DFT results

α-TeO$_{2}$ in No. 92, (110) plane strained biaxially by -3%, remaining dimensions unchanged by WC => calculated lowest direct band-gap energy E$_{dir}$ 2.786 eV [experimental value: unstrained TeO2 (alpha-TeO2 (paratellurite), P41212): smallest direct gap = 3.79 eV (powder, diffuse reflectance spectroscopy)]
francium cobalt fluoride (FrCoF$_{6}$) in No. 148 by r2SCAN (remark: doubtful: two programs disagree under PBEsol) => mean atomic volume 17.0 A^3/atom
Ni$_{2}$AuIn intermetallic in No. 123 by optB88-vdW => lowest Γ-point phonon frequency excluding acoustic modes (imaginary reported as negative) 88.67 cm-1
RbAg$_{5}$ intermetallic in No. 191 by PBEsol => mean atomic volume 21.6 A^3/atom